| Formula | Symmetry | System | Method | Remark | Result | experimental value |
|---|---|---|---|---|---|---|
| SbB5N6 | P-6m2 | keeping the AlB5N6 lattice | rVV10 | - | electronic density of states near the Fermi level (within about 0.4 eV) 0.101 states/eV per atom | - |
| InPS4 | I-4 | -2% biaxial strain in the (001) plane | DFT-PBE | - | (001) out-of-plane strain 2.110 % | - |
| ZrPtSe4 | P2/m | - | rev-vdW-DF2 | - | E_form -0.79 eV per atom | - |
| zinc-blende indium(III) antimonide | F-43m | +1% [111] uniaxial strain, lateral dimensions fixed | PET-MAD-S 1.6 (machine-learned potential) | - | energy relative to the unstrained structure 0.963 meV/atom; axial stress under uniaxial loading (tensile positive) 0.842 GPa | - |
| cubic strontium zirconium oxide | Pm-3m | pressurized to 2.5 GPa | DFT (LDA) | - | volume 13.6 A^3/atom | SrZrO3 (Pnma) at ambient pressure: volume 13.79 Å³/atom (diffraction) |
| CsRbClI | P4mm | - | optB88-vdW | without LO-TO splitting | ω_max(Γ) 98 cm⁻¹ | - |
| ZrPtS2Se2 | - | atomically thin sheet, both in-plane lattice constants changed by +0.8% | DFT-PBEsol | - | calculated minimum direct energy gap 1.065 eV | - |
| Bi2SeTe2 | - | atomically thin sheet | LDA+SOC | - | calculated bandgap 0.34 eV | - |
| Au2CuSn3 | P-3m1 | +1.5% [0001] uniaxial strain | DFT-PBEsol | - | volume 21.2 A^3/atom | - |
| ordered Ge0.75Si0.25 | Cm | - | DFT-r2SCAN | - | calculated bandgap 0.61 eV | - |
| rock-salt magnesia | - | - | DFT (LDA) | - | calculated minimum direct energy gap 5.026 eV | band gap 7.8 eV (rock-salt, approximate) |
| PtNi3SiGe3 | Pm | +1.6% biaxial strain in the (001) plane | DFT-PBEsol | - | first-shell Ni bond distance (max.) 2.898 Å; (001) out-of-plane strain -1.700 % | - |